crystal  space group  system  functional  result  observed
tetragonal Hf3MnN3  #123  -  DFT (r2SCAN)  atomic volume 12 Å3/atom  -
SrVF4  Cmc21  -  r2SCAN+U  ΔH_f -3.6 eV per atom  -
monoclinic AlBeU  #12  no spin  DFT (r2SCAN)  ΔH_f 0.0 eV per atom  -
monoclinic MnFeO4H  #6  -  r2SCAN+rVV10  modulus of rigidity (G) 118 GPa; Young's modulus 291 GPa  -
CrBeB  Pnma  -  DFT (r2SCAN)  atomic volume 8 Å3/atom  -
tetragonal SrK2P4O12  #82  -  DFT (r2SCAN)  atomic volume 15 Å3/atom  volume = 14.83 Å³/atom (diffraction)
cubic GaRuNiMn  #216  -  r2SCAN+rVV10  ΔH_f -0.3 eV per atom  -
tetragonal Cs2TeI5Br  #107  -  hybrid DFT (HSE06)  calculated energy band gap 1.8 eV  -
Tl3InS4  P-3m1  start: r²SCAN  GW (G0W0@r2SCAN)  calculated energy band gap 0.6 eV  -
cubic AlMgCsF6  #216  -  DFT (r2SCAN)  ΔH_f -3.5 eV per atom  -
monoclinic Mg3SbAs  #12  -  r2SCAN+rVV10  calculated energy band gap 1.5 eV  -
Mg7Bi  P-6m2  -  r2SCAN+rVV10  magnetic moment 0.0 μB per atom  -
Ca(BF4)Br  R3m  -  DFT (r2SCAN)  magnetic moment 0.0 μB per atom  -
monoclinic Mn3BaS4  #3  -  DFT (r2SCAN)  largest local moment 4.01 μB; μ_0M_s 0.29 T  -
TlCaF3  R3c  -  hybrid DFT (HSE06)  calculated energy band gap 5.7 eV  -
kesterite Cu2ZnSnSe4  I-4  -  DFT (r2SCAN)  modulus of rigidity (G) 27 GPa; Young's modulus 71 GPa  -
cubic CrOs2Ge  #225  -  DFT (r2SCAN)  calculated density 15.52 g/cm³; formation energy ΔE_cp relative to the most competing phases 5 meV/atom; atomization energy per atom 5.92 eV per atom; DOS at E_F 0.05 per eV per atom  -
tetragonal MnBeO2  #122  -  PBE+U  calculated density 4.06 g/cm³  -
orthorhombic Cu3Co4Gd12  #71  -  DFT (r2SCAN)  magnetic moment 4.6 μB per atom  -
rhombohedral ordered Cs0.5Rb0.5H  #166  -  evGW0 from r2SCAN  evGW0 direct band gap 5.33 eV  -
monoclinic VRuO5  #15  -  r2SCAN+U  atomic volume 13 Å3/atom  -
cubic Sn2Pd6B  #225  -  a learned potential, on a structure that the potential relaxed and DFT didn't  volume after relaxation with a machine-learning interatomic potential instead of DFT 14.91 Å3/atom; MLIP formation energy (MLIP-relaxed structure, no DFT relaxation) -0.496 eV per atom; MLIP energy above competing phases (MLIP-relaxed structure, no DFT relaxation) 26 meV/atom  -
orthorhombic GaPd2NaO6  #63  -  DFT (r2SCAN)  atomic volume 13 Å3/atom  -
tetragonal Na2KPO4  #121  -  DFT (r2SCAN)  ΔH_f -2.4 eV per atom  -